Computed values

Calculations on 1T-Ta2CS2 (P-3m1) with HSE06+D3(BJ) yield a calculated band gap E$_{g}$ of 0.00 eV.
With rVV10, we obtain for an ultrathin sheet of Ti$_{3}$Te$_{2}$ (I4/mmm, no. 139) (2 layers) a calculated band gap E$_{g}$ of 0.00 eV.
With HSE06, we obtain for an ultrathin sheet of WSnS$_{4}$ (Pmmn, no. 59) (4 layers) a calculated band gap E$_{g}$ of 0.00 eV.
Calculations on the (11-20) surface of GaAl3N2P2 (P3m1) (7.0 Å film) with r2SCAN yield a calculated band gap E$_{g}$ of 1.83 eV.
With PBEsol, we obtain for the (11-20) surface of Sc2InSe (R-3m) (5.4 Å film) a calculated band gap E$_{g}$ of 0.00 eV.
With AM05, we obtain for the (100) surface of Ru3Ga2Al (Cmmm) (6.3 Å film) a calculated band gap E$_{g}$ of 0.00 eV.
With HSE06, we obtain for a (110)-oriented surface of Ru$_{2}$Co$_{3}$Al$_{5}$ (P4/mmm, no. 123) (8.2 Å film) a calculated band gap E$_{g}$ of 0.00 eV.
Calculations on a (100)-oriented surface of ordered InP$_{0.4}$As$_{0.6}$ (C2, no. 5) (9.5 Å film) with HSE06 yield a calculated band gap E$_{g}$ of 1.36 eV. In experiments on InP0.4As0.6 (alloy, F-43m), the band gap is 0.79 eV (film, 77 K, photoluminescence).
Calculations on an ultrathin sheet of WTe$_{2}$ (P$\bar{6}$m2, no. 187) (3 layers) with HSE06 yield a calculated band gap E$_{g}$ of 1.39 eV. When WTe2 (1T' monolayer, Pmn21) is measured, the band gap is 0.06 eV (monolayer, film, doped, ARPES).
Calculations on a (100)-oriented surface of Tl$_{2}$TiO$_{3}$ (Pnma, no. 62) (12.6 Å film) with HSE06 (remark: doubtful: the cells may differ in a second way, such as a distortion that only some of them made, so their differences needn't come from the stated change) yield a calculated band gap E$_{g}$ of 3.28 eV.
Calculations on TiMn$_{2}$Ga$_{3}$ (Cmmm, no. 65) with PBEsol yield a calculated band gap E$_{g}$ of 0.00 eV.
Calculations on Hf2Zr2GaSi (C2) with WC yield a calculated band gap E$_{g}$ of 0.00 eV.
Calculations on TaMo$_{3}$Ir$_{8}$Co$_{4}$ (Cm, no. 8) with BLYP yield a calculated band gap E$_{g}$ of 0.00 eV.
Calculations on a (110)-oriented surface of Y$_{2}$NiF$_{8}$ (C2/m, no. 12) (11.0 Å film) with HSEsol yield a calculated band gap E$_{g}$ of 5.99 eV.
Calculations on a thin film exposing the (100) face of CaAl$_{2}$Te$_{4}$ (about 12 Å thick (on the ordered crystal's own axes), with Se for the outermost Te) with PBEsol yield a calculated band gap E$_{g}$ of 1.83 eV.
With r2SCAN, we obtain for the (100) surface of AuSbS2 (P-1) (10.7 Å film) a calculated band gap E$_{g}$ of 1.66 eV.
With SG4, we obtain for phi-AgIn$_{2}$ (I4/mcm, no. 140) a calculated band gap E$_{g}$ of 0.00 eV. In experiments on it, the band gap is 0 eV (C16, a metal, no gap).
Calculations on Ba2TlPCl2 (P-6m2) with WC yield a calculated band gap E$_{g}$ of 0.61 eV.
Calculations on delafossite AgAlO$_{2}$ (R$\bar{3}$m, no. 166) with HSE06 yield a calculated band gap E$_{g}$ of 2.81 eV. As measured, it has an optical gap of 3.6 eV (powder, diffuse reflectance).
Calculations on a (100)-oriented surface of GaAlBAs$_{3}$ (Imm2, no. 44) (9.4 Å film) with r2SCAN+D3(BJ) (remark: doubtful: the gap is so narrow that the bands may be crossed or inverted) yield a calculated band gap E$_{g}$ of 0.06 eV.
Calculations on the (10-10) surface of Li2IrSi3 (P63/mmc) (12.9 Å film) with HSE06 yield a calculated band gap E$_{g}$ of 0.00 eV. When bulk Li2IrSi3 (phase not stated) is measured, the band gap is 0 eV (a metal, no gap).
Calculations on a (010)-oriented surface of ScPtGa (Pnma, no. 62) (8.7 Å film) with MVS yield a calculated band gap E$_{g}$ of 0.00 eV.
Calculations on Ir$_{2}$ZnAl (Fm$\bar{3}$m, no. 225) with HSE06 yield a calculated band gap E$_{g}$ of 0.00 eV.
With HSE06+D3(BJ), we obtain for As$_{4}$S$_{3}$O (P1, no. 1) a calculated band gap E$_{g}$ of 0.95 eV.
Calculations on a (110) film of LaNi3Zn2 (about 12 Å thick (on the ordered crystal's own axes)) with HSE06 yield a calculated band gap E$_{g}$ of 0.00 eV.
Calculations on the (001) surface of Mg8PdAu2 (Immm) (18.7 Å film) with HSE06 yield a calculated band gap E$_{g}$ of 0.00 eV.
Calculations on a (10$\bar{1}$0)-oriented surface of Cd$_{6}$S$_{2}$Se$_{3}$Te (P31m, no. 157) (6.4 Å film) with HSE06 yield a calculated band gap E$_{g}$ of 2.66 eV.
With HISS, we obtain for a (100)-oriented surface of Pd$_{3}$Cu$_{7}$ (C2/m, no. 12) (6.4 Å film) a calculated band gap E$_{g}$ of 0.00 eV.
Calculations on a (101)-oriented surface of RhPdBi$_{4}$ (P4/mmm, no. 123) (7.7 Å film) with HSE06 yield a calculated band gap E$_{g}$ of 0.00 eV.
Calculations on the (110) surface of CaMgCu (P21/c) (8.3 Å film) with HSE06 yield a calculated band gap E$_{g}$ of 0.00 eV.
With HSE06, we obtain for a (11$\bar{2}$0)-oriented surface of InAl$_{3}$As$_{2}$Sb$_{2}$ (P3m1, no. 156) (8.5 Å film) a calculated band gap E$_{g}$ of 1.73 eV.
With SOGGA, we obtain for the (100) surface of BeZnGe2As4 (I-4) (13.8 Å film) a calculated band gap E$_{g}$ of 0.76 eV.